Computed values

| Formula | Space group | Case | measured | Functional | Result |
|---|---|---|---|---|---|
| C₇H₈N₄Te | P2₁ | -1% biaxial strain in the (010) plane | - | rVV10 | calculated min. direct gap 1.395 eV |
| C₃₀H₁₂O₄ | P1̄ | at 6 GPa | C30H12O4 (P-1): optical gap = 2.2 eV (film, UV-vis absorption onset) | SCC-DFTB+LJ (tight binding) | calculated min. direct gap 1.528 eV |
| wurtzite BeO | P63mc | +5.4% shear strain between [11-20] and [1-100] | unstrained BeO (P63mc): band gap = 10.59 eV (ground-state structure, not zinc-blende; at Γ) | DSH | calculated min. direct gap 11.34 eV |
| α-SnSe | Pnma | +2.25% shear strain between [100] and [001] | unstrained SnSe (orthorhombic layered Pmcn, Pnma): smallest direct gap = 1.05 eV (300 K, polarised white-light reflection/transmission) | r2SCANh | calculated min. direct gap 1.550 eV |
| ordered In₀.₅Al₀.₅Se | C2/c | - | - | r2SCAN | calculated min. direct gap 1.092 eV |
| AgRbCs₄O₂Se | P4/mmm | - | - | SOGGA11 | calculated min. direct gap 0.677 eV |
| Ba3HfSnO7 | I4mm | - | - | DD-RSH-CAM | calculated min. direct gap 5.967 eV |
| Sn₂In₂O₅ | P3̄m1 | - | - | r2SCANh | calculated min. direct gap 1.057 eV |
| RbAgHgTe2 | I-4m2 | - | - | SCAN0 | calculated min. direct gap 1.533 eV |
| Na4Al4As3P | P1 | - | - | LDA | calculated min. direct gap 0.641 eV |
| SnZrIn₂F₁₀ | C2/m | - | - | HSE06 | calculated min. direct gap 3.467 eV |
| Au₂TlKI₄ | I222 | -2.4% biaxial strain in the (010) plane | - | HSE06 | calculated min. direct gap 3.518 eV; hole eff. mass (directional harmonic avg.) 1.389 m_e; strain energy 1.428 meV atom⁻¹; average in-plane normal stress (+ tensile, − compressive) -0.295 GPa |